DFT results

According to DFT (PBEsol), Nb4AlC3 MAX phase has a cell volume per atom of 13 Å^3/atom.
When RbSc(SeO3)2 (P63mc) is measured, the volume is 16.57 Å³/atom (298 K, diffraction). At the HSE06 hybrid DFT level, RbSc(SeO3)2 (P63mc) shows a cell volume per atom of 17 Å^3/atom.
Experimentally, GeI2 (P-6m2) has a volume of 32.94 Å³/atom (diffraction). According to RPBE, 1T-GeI2 (remark: it relaxed far from the starting structure) has a cell volume per atom of 49 Å^3/atom.
According to rev-vdW-DF2, 1T-CrTe2 has a cell volume per atom of 25 Å^3/atom.
At the BEEF-vdW level, Cs3Bi2I6Cl3 (P-3m1) shows a cell volume per atom of 47 Å^3/atom.
When CsPbI3 (Pnma) is measured, the volume is 47.46 Å³/atom (295 K, diffraction). At the SCAN level, δ-CsPbI3 (Pnma) shows a cell volume per atom of 46 Å^3/atom.
In experiments on Ba5Nb4O15 (P-3m1), the volume is 14.28 Å³/atom (298 K, diffraction). According to PBE+D3, Ba5Nb4O15 (P-3m1) has a cell volume per atom of 14 Å^3/atom.
Measurements on NaVO3 (Cc) find a volume of 13.74 Å³/atom (diffraction). At the vdW-DF3-opt2 level, alpha-NaVO3 (C2/c) shows a cell volume per atom of 14 Å^3/atom.
In the lab, Na2W2O7 (Cmce) shows a volume of 14.36 Å³/atom (diffraction). According to revPBE, Na2W2O7 (Cmce) has a cell volume per atom of 16 Å^3/atom.
In experiments on Gd3Ga5O12 (Ia-3d), the volume is 11.87 Å³/atom (diffraction). According to revPBE, Gd3Ga5O12 (Ia-3d) has a cell volume per atom of 12 Å^3/atom.
Experiment gives Li2In2SiS6 (Cc) a volume of 21.87 Å³/atom (296 K, diffraction). At the rev-vdW-DF2 level, Li2In2SiS6 (Cc) shows a cell volume per atom of 22 Å^3/atom.
Experiment gives BiI3 (R-3) a volume of 42.23 Å³/atom (diffraction). According to revPBE, rhombohedral BiI3 (R-3) (remark: it relaxed far from the starting structure) has a cell volume per atom of 67 Å^3/atom.